Computed values

formula  space group  system  experiment  functional  remark  result
CuO  P42/mmc  (101) surface, 5.0 Å film  CuO (C2/c): work function 5.34 eV (photoemission)  GGA-PBEsol  -  workfunction 5.6 eV
corundum-type titanium sesquioxide  -  -  a = 5.139, c = 13.659 Å (D5_1), density 4486 kg/m³ (corundum type)  GGA-PBE  -  length of lattice vector a 5.104 Å; c lattice constant 14.02 Å; density 4.525 g/cm³; average nearest-neighbor distance ⟨d_NN⟩ 2.022 Å; closest atom–atom distance 2.022 Å
zinc blende aluminum antimonide(110)  -  8.7 Å thin film  -  RPBE  doubtful: it includes the strain energy of another functional's geometry  surface energy γ 0.5 J m⁻²
MgInAl2Si2  Pmn21  (100) surface, 4.0 Å film  -  DFT-LDA  -  average DOS within approximately ±0.2 eV of the Fermi level 0.502 states/eV per atom
alpha-CsCl  Pm-3m  (110) surface, 11.2 Å film  -  DFT-LDA  -  CBM depth below vacuum 1.1 eV
SnSiO4  C2221  -  -  GGA-PBE  -  atomic volume 17 Å^3/atom
chromium disilicide (CrSi₂)  No. 139  (110) surface plane, 10.8 Å thin film  -  GGA-PBE  doubtful  average DOS within approximately ±0.2 eV of the Fermi level 0.619 states/eV per atom
ordered Sn₀.₂₅Si₀.₇₅C(112̄0)  No. 156  6.4 Å thin film  -  PET-MAD-S 1.6 (machine-learned potential)  -  surface energy γ 2.1 J m⁻²
stishovite (SiO2)  P42/mnm  -  formation enthalpy -874.4 kJ/mol (stishovite, 298 K)  GGA-PBE  doubtful: it includes the strain energy of another functional's geometry  E_f -2.6 eV/atom
La4Sn3  I-43d  -  -  WC  -  atomic volume 33 Å^3/atom
sodium yttrium sulfide (NaYS₂)  No. 166  Cd replacing Na (Cd_Na), 1 out of 7  NaYS2 (R-3m): band gap 4.01 eV (doped, band edge in photoluminescence excitation)  r²SCAN+rVV10  -  calculated largest energy gap near the Fermi level 2.611 eV; calculated gap between the highest occupied and lowest unoccupied levels 0.000 eV
titanium mononitride (TiN)  -  (110)-oriented slab, ca. 8 Å thick  -  PBE+rVV10L  -  average DOS within approximately ±0.2 eV of the Fermi level 0.518 states/eV per atom
rutile VO2  P42/mnm  -  -  revPBE  -  average DOS within approximately ±0.2 eV of the Fermi level 0.479 states/eV per atom; spin polarization near the Fermi level 95.04 %; maximum atom-resolved spin moment 0.827 μB
face-centered cubic cobalt(111)  -  10.2 Å thin film  Co (fcc, Fm-3m): work function 5 eV  GGA-PBE  -  workfunction 5.0 eV
Ti₂Nb₂CoRu₃  No. 69  -  -  GGA-PBEsol  -  density 9.181 g/cm³; average nearest-neighbor distance ⟨d_NN⟩ 2.660 Å; length of lattice vector a 6.153 Å; b 8.678 Å; c lattice constant 8.721 Å; mean bond length at the Ru site for 8-fold coordination 2.664 Å
Nb₆AsP₅  No. 5  W replacing Nb (W_Nb) (site 4 of 4), 1 out of 30  -  r²SCAN  -  substitutional energy 1.2 eV
Mg₉Te₈S  No. 8  near configuration  -  r²SCAN  -  minimum distance between the two sulfur atoms 4.317 Å
CaCN2  R-3m  neutral C vacancy, 52-atom cell  -  GGA-PBE  -  net μ_spin per cell 2 μB; maximum atom-resolved spin moment 0.743 μB
ordered PdGe₀.₅Si₀.₅(100)  No. 31  6.9 Å thin film  -  PET-OMAD-S (machine-learned potential)  -  surface energy γ 1.4 J m⁻²
2H-Si₀.₅Ge₀.₅(112̄0)  -  11.9 Å slab, dangling bonds saturated with H  -  HSE06@PBE  -  ionization energy 4.8 eV
elpasolite-type Cs₂AgInF₆  -  -  -  HSE06@PBE  -  calculated VBM–CBM gap 4.0 eV
Cu2AgTeS3Cl  Cm  -  -  r²SCAN0  -  calculated VBM–CBM gap 2.7 eV
Hf2ZrS4Se2  C2/m  -  -  PET-OMAD-S+D3(BJ) (machine-learned potential)  -  atomic volume 21 Å^3/atom
ordered Sn₀.₂Ge₀.₈Te(010)  No. 8  8.4 Å thin film  -  GGA-PBEsol  -  surface energy γ 0.3 J m⁻²